We ran HSE03 on Mn3Co3Si2(11-20) (R3m) (7.9 Å film) (remark: doubtful: it includes the strain energy of another functional's geometry) and found that its surface energy is 1.70 J/m2. We ran DFT (PBEsol) on FePt4Ni3(100) (I4/mmm) (3.8 Å film) and found that its density of states within about 0.2 eV of the Fermi level is 1.454 states/eV per atom and its largest spin moment on one atom is 3.194 μB. When Pb2OF2(100) (P4_2/nmc) (16.3 Å film) is calculated with SCAN+rVV10 (remark: doubtful: it includes the strain energy of another functional's geometry), the surface energy is 0.45 J/m2. We ran r2SCAN meta-GGA on PdAl4Si(11-20) (R-3m) (8.5 Å film) and found that its work function is 4.48 eV. When Li7Mg5Ni4Ag2 (Cm) is calculated with r2SCAN meta-GGA, the calculated band gap is 0.00 eV. We ran DFT (PBEsol) on SrNiCu2 (R3m) and found that its elastic Debye temperature is 283.2 K. When CsCdCl2Br (P4/mmm) is calculated with DD-RSH-CAM, the calculated widest gap near the Fermi level is 4.193 eV and the calculated gap between filled and empty levels is 4.193 eV. When niobium replacing scandium (Nb_Sc) in ScIrCoGa (F-43m) (1 in 8) is calculated with PBEsol+DMFT, the largest lasting moment of a d shell in the paramagnet is 0.414 μB and the largest instantaneous moment of a d shell is 1.652 μB. When Sb substituting for Se (site 3 of 4) in SnGeSe4 (P1) (1 in 24) is calculated with HSE06 hybrid DFT, the calculated widest gap near the Fermi level is 0.862 eV and the calculated gap between filled and empty levels is 0.000 eV. When the neutral nickel vacancy (V_Ni) in Mg3NiO4 (Cmmm) (32-atom cell) is calculated with r2SCAN+rVV10, the net spin moment of the cell is 4 μB and the largest spin moment on one atom is 1.379 μB. When cadmium replacing aluminum (Cd_Al) in AlVO4 (F-43m) (1 in 8) is calculated with DFT (PBEsol), the net spin moment of the cell is 1 μB and the largest spin moment on one atom is 0.071 μB. When rock salt CsCl is calculated with DFT (PBEsol), the static permittivity is 6.1. In experiments on CsCl (Pm-3m), the static permittivity is 6.68 (4.2 K). When Sn2GeTeSe3 (Cm) is calculated with AM05, the density of states within about 0.4 eV of the Fermi level is 0.353 states/eV per atom. When the neutral platinum vacancy (V_Pt) (next to 7 Mg, 1 Mn and 4 Pt) in Mg5MnPt6 (Immm) (24-atom cell) is calculated with rMS-RPBEl, the density of states within about 0.4 eV of the Fermi level is 0.275 states/eV per atom, the spin polarisation near the Fermi level is -7.74 %, the net spin moment of the cell is 9.002 μB and the largest spin moment on one atom is 4.064 μB. When a sheet of CaThBr6 (Pmma) (1 layer) is calculated with HSE06+D3(BJ) (remark: doubtful: a label or description may not fit the structure that was computed), the ionization energy is 7.19 eV. We ran DFT (PBEsol) on HfCo2Al5(100) (I4/mmm) (3.9 Å film) and found that its work function is 4.37 eV.